First-principles data

Te in P4/mmm was studied in GGA-PBE, where its bulk modulus B0 equals 51 GPa. Measurements on Te (P3121) find a bulk modulus of 24 GPa. In2GaAl2Sb5 in R3m was studied in PET-MAD-S 1.6 (machine-learned potential), where its bulk modulus B0 equals 46 GPa. CdZn2S3 in P6_3mc was studied in r²SCAN, where its bulk modulus B0 equals 70 GPa. Sc3BAlN5 in Cm was studied in GGA-PBEsol, where its bulk modulus B0 equals 185 GPa. ordered Sc0.8In0.2N in Immm was studied in PET-OMat-S (machine-learned potential), where its bulk modulus B0 equals 187 GPa. Within PET-MAD-S 1.6+D3(BJ) (machine-learned potential), MgTe in Fm-3m (started as rocksalt) is found to have a bulk modulus B0 of 47 GPa. Within PBE+D3(BJ), LuTlPI in R3m is found to have a bulk modulus B0 of 25 GPa. Within GGA-PBE, hexagonal VSi2 is found to have a bulk modulus B0 of 175 GPa. Measurements on VSi2 (P6422) find a bulk modulus of 167.2 GPa (single crystal, Hill average of measured single-crystal elastic constants).